Within rev-vdW-DF2, Pt2SI2 (I41/amd) is found to have a computed band gap of 0.78 eV. Within G0W0 with spin-orbit coupling, Cs2LuAuBr6 (Fm-3m) is found to have a computed band gap of 3.26 eV. Within DFT-HSE06, CsPb2BiF8 (P-3m1) is found to have a computed band gap of 5.23 eV. Experimentally, Bi2O3 (monoclinic alpha (JCPDS 71-2274), P21/c) has a band gap of 2.79 eV (powder, UV-vis diffuse reflectance). Bi2O3 (C2/m) was studied in DFT-HSE06, where its computed band gap equals 2.84 eV. Mn2VF6 (P-31m) was studied in DFT-r2SCAN, where its computed band gap equals 1.31 eV. Ca(BF4)F (I-4m2) was studied in DFT-HSE06, where its computed band gap equals 9.10 eV. Measurements on Sr2ZnO2Cl2 (I4/mmm) find a band gap of 3.66 eV (powder, 295 K, diffuse reflectance). Sr2ZnO2Cl2 (I4/mmm) was studied in r²SCAN+rVV10, where its computed band gap equals 2.37 eV. MgBe2Se3 (Cmc21) was studied in DD-r²SCANH with spin-orbit coupling, where its computed band gap equals 4.93 eV. Within r²SCAN+rVV10, FeAl2S4 (iron thioaluminate) (P-3m1) is found to have a computed band gap of 0.68 eV. Within DFT-HSE06, layered perovskite potassium tetrafluoromanganate(II) is found to have a computed band gap of 4.78 eV. Within DFT-HSE06, SiH3Br (bromosilane) (Cmc21) is found to have a computed band gap of 5.85 eV. Nb9Rh (Cmcm) was studied in DFT-PBE, where its computed band gap equals 0.00 eV. RbClO4 (rubidium perchlorate) (Pnna) was studied in DFT-r2SCAN, where its computed band gap equals 6.32 eV. Within DFT-r2SCAN, Ti2Si2O7 (C2/m) (no spin) is found to have a computed band gap of 0.57 eV. Within DFT-HSE06, cubic lithium zinc antimonide is found to have a computed band gap of 1.12 eV. When NbS2Cl2 (C2/m) is measured, the band gap is 1.89 eV (single crystal, 298 K, indirect, optical absorption). NbS2Cl2 (C2/m) was studied in HSE06+D3, where its computed band gap equals 2.40 eV.